DFT results

cubic CdSe [F-43m], +2.4% equibiaxial strain in (110), other strain components zero; HSE06; electron effective mass m*: 0.10 mₑ [measured: CdSe (F-43m): electron mass 0.119 m_e (film, doped, 10.5 nm, 4.2 K, cyclotron resonance)]
rhombohedral Co1 In2 O6 Ti1 [R3]; r²SCAN (remark: doubtful: the result may have an error that comes from the set-up or the analysis); electron effective mass m*: 0.46 mₑ
monoclinic C<sub>6</sub>H<sub>3</sub>F<sub>3</sub> [C2/c], at 1.5 GPa; LDA; electron effective mass m*: 2.99 mₑ
CaPbSn2Te4 [Imma], Imma order with 62% unlike pairs; PBEsol (remark: doubtful: the gap is so narrow that the bands may be inverted); electron effective mass m*: 0.09 mₑ
trigonal ordered GaTe<sub>0.5</sub>Se<sub>0.5</sub> [P3m1]; BEEF-vdW; electron effective mass m*: 0.12 mₑ
monoclinic Fe1 P4 Ru1 [P2/m], biaxially strained by +1% in the (001) plane; r²SCAN; electron effective mass m*: 1.17 mₑ
monoclinic Al2 As1 In1 Sb2 [Cm]; PBEsol; electron effective mass m*: 0.06 mₑ
trigonal Cd1 Cl6 Cs1 Sc1 [P312]; PBEsol (remark: doubtful); electron effective mass m*: 1.51 mₑ